DFT results

| formula | symmetry | system | theory | remark | result | lab value |
|---|---|---|---|---|---|---|
| GeSi3 | I-42d | -1.5% [100] uniaxial strain | MACE-MPA-0 (machine-learned potential) | without LO-TO splitting | top zone-centre optical mode 406 cm^-1 | Si0.75Ge0.25 (diamond-type random alloy, Fd-3m): highest zone-centre phonon = 502 cm⁻¹ (film, 300 K, Raman scattering) |
| In3BP4 | R3m | with the lattice vectors of Ga3BP4 | HISS | doubtful | theoretical smallest direct gap 0.942 eV | - |
| Cd3SeTe2 | P3m1 | - | DFT (r2SCAN) | - | formation enthalpy -0.6 eV/atom | - |
| ScGaAlN3 | P3m1 | -0.75% biaxial strain in the (0001) plane | DSH | - | theoretical smallest direct gap 3.534 eV | - |
| Li2AgAuTiS4 | I222 | - | B1WC | - | theoretical smallest direct gap 2.554 eV | - |
| YCuBC | P4/nmm | - | hybrid DFT (HSE06) | without LO-TO splitting | top zone-centre optical mode 1314 cm^-1 | - |
| Zr6ScGa2N3 | C2/m | - | MACE-MPA-0 (machine-learned potential) | without LO-TO splitting | top zone-centre optical mode 472 cm^-1 | - |
| Ca2Cu4Te3Se | Cm | - | DFT (r2SCAN) | - | atomic volume 23 Å³/atom | - |
| Cs3SbS3 | R3m | - | DFT (PBEsol) | - | bulk elastic modulus 12 GPa | - |
| MgYInCu | F-43m | - | DFT (r2SCAN) | - | intrinsic resistivity at 300 K 19 micro-ohm cm | - |
| MgZnO2 | P3m1 | 2 + 2 superlattice | PBEsol+D3(BJ) | - | theoretical VBM–CBM gap 1.7 eV | MgZnO2 (alloy, P63mc): band gap = 4.5 eV (film) |
| YAgSe2 | C2/m | +1% equibiaxial strain in (010), other strain components zero | DFT (PBEsol) | - | theoretical VBM–CBM gap 1.5 eV | - |
| FrLiHgTeSe | C2221 | - | DFT (r2SCAN) | - | lowest zone-centre optic mode frequency (negative when imaginary) 24.19 cm^-1 | - |
| Ba2Ga4Te3Se5 | Pm | - | DFT (r2SCAN) | - | conduction-band effective mass 0.35 m_e | - |
| Ge2SiC | P-4m2 | - | GFN1-xTB (tight binding) | - | density of states N(E) averaged over approximately EF ± 0.2 eV 0.094 states/eV per atom | - |
| ZrCu2Cd | Fm-3m | - | hybrid DFT (HSE06) | - | theoretical VBM–CBM gap 0.0 eV | - |
| BaMnWO6 | P312 | +2% [11-20] uniaxial strain | WC | - | magnetic moment 0.3 μB per atom | - |
| CaPb2SnTe4 | P4/mmm | biaxial ε∥ = -1.2%, (001) plane | DFT (PBEsol) | without LO-TO splitting | top zone-centre optical mode 166 cm^-1 | - |
| CuBC4N4 | P-43m | -2.4% biaxial strain in the (001) plane | DFT (PBEsol) | - | static k value 3 | - |
| Si5Ge | P21 | - | GFN1-xTB (tight binding) | - | atomic volume 21 Å³/atom | - |
| Mg2Cd2HgTe5 | R3m | -2.4% biaxial strain in the (0001) plane | hybrid DFT (HSE06) | - | lowest zone-centre optic mode frequency (negative when imaginary) 19.04 cm^-1 | - |
| LiYOS | P4/nmm | - | DFT (r2SCAN) | - | formation enthalpy -2.8 eV/atom | - |
| NaCu3O2 | P-3m1 | - | DFT (r2SCAN) | - | hole effective mass (harmonic mean over directions) 0.871 m_e | - |
| NaCd2InSe2S2 | Fmm2 | - | DFT (r2SCAN) | - | formation enthalpy -0.9 eV/atom | - |
| Ga2Al2PSb3 | Fmm2 | - | DFT (PBEsol) | - | hole effective mass (harmonic mean over directions) 0.148 m_e; Voigt–Reuss–Hill shear modulus 33.63 GPa; E_Hill 84.89 GPa; highest phonon frequency at q = 0 for the cell used in the calculation 394.4 cm^-1; Poisson's ratio (Hill) 0.262; empirical-model Hv 5.078 GPa | - |
| ZrTaSn | P4/nmm | - | DFT (PBEsol) | - | density of states N(E) averaged over approximately EF ± 0.2 eV 0.504 states/eV per atom; elastic stiffness coefficient c11 156.9 GPa; elastic stiffness coefficient c12 177.5 GPa; elastic stiffness coefficient c13 93.57 GPa; elastic stiffness coefficient c33 253.8 GPa; elastic stiffness coefficient c44 56.96 GPa | - |
| MnFeAl2 | P4/mmm | - | DFT (r2SCAN) | - | density of states N(E) averaged over approximately EF ± 0.4 eV 0.565 states/eV per atom; spin polarisation of the electronic states near the Fermi level -35.24 %; largest on-site spin moment 2.977 Bohr magnetons | - |
| Zr2SSe2Te | P3m1 | with the lattice vectors of Ge2SSe2Te | DFT (r2SCAN) | - | density of states N(E) averaged over approximately EF ± 0.2 eV 0.242 states/eV per atom | - |
| Ag2InGaSSe3 | P1 | - | PET-OMAD-S (machine-learned potential) | - | atomic volume 25 Å³/atom | - |
| cesium tetrabromopalladate(II) (Cs2PdBr4) | I4/mmm | with the lattice vectors of Rb2PdBr4 | DFT (PBEsol) | - | static k value 5 | - |
| LaScPt2Zn | I-4m2 | biaxial ε∥ = -3%, (001) plane | HSEsol | - | density of states N(E) averaged over approximately EF ± 0.2 eV 0.457 states/eV per atom; elastic strain energy 17.87 meV/atom; avg. in-plane stress (+ = tension) -5.176 GPa | - |
| Ba2Ca2Sb2O | I4/mmm | - | PET-OMAD-S (machine-learned potential) | - | atomic volume 29 Å³/atom | - |